CHfSiSn (R3m, rhombohedral), at 3 GPa by r²SCAN -> calculated energy band gap 0.00 eV
columbium by PW91 -> DOS within ~0.2 eV of E$_{F}$ 1.504 states/eV per atom, mean carrier speed at the Fermi energy 5.663 10⁵ m/s, orientationally averaged unscreened plasma frequency 9.411 eV, orientation-averaged ρλ product 3.835 10⁻¹⁶ Ω m² [lab value: plasma energy = 7.21 eV (from infrared Drude fit, optical), product of resistivity and mean free path = 3.72 10⁻¹⁶ Ω m² (the material constant of Mayadas et al.)]
InN$_{3}$ScY (I4mm, tetragonal) by PET-OMAD-S (machine-learned potential) (remark: without LO-TO splitting) -> maximum zone-center phonon frequency (no LO-TO splitting) 582 cm^-1
ordered CdS$_{0.5}$Se$_{0.5}$ (P3m1, trigonal), (0001) plane strained biaxially by -0.5% by Stillinger-Weber (force field) -> mean atomic volume 26.0 A^3/atom
ordered Cd$_{0.5}$Zn$_{0.5}$S$_{0.5}$Se$_{0.5}$ (P3m1, trigonal), (0001) plane strained biaxially by -1% by PBE -> length of lattice vector a 4.079 Å, c-axis lattice parameter 6.807 Å, ρ 4.891 g/cm^3, average nearest-neighbour interatomic distance 2.435 Å, smallest first-neighbour distance of cadmium 2.540 Å, maximum first-shell Cd–neighbour separation r$_{max}$ 2.671 Å
Fe$_{3}$GaTi$_{2}$ (P6$_{3}$/mmc, hexagonal) by PET-OMat-S (machine-learned potential) (remark: without LO-TO splitting) -> maximum zone-center phonon frequency (no LO-TO splitting) 372 cm^-1
ordered Hf$_{0.5}$Zr$_{0.5}$O$_{2}$ (P4/mmm, tetragonal), at 8 GPa by PBE (remark: doubtful) -> hole effective mass (harmonic mean over directions) 0.709 m_e
AsCuH$_{2}$O$_{4}$ (Pna2$_{1}$, orthorhombic) by PET-OMAD-S (machine-learned potential) -> mean atomic volume 12.1 A^3/atom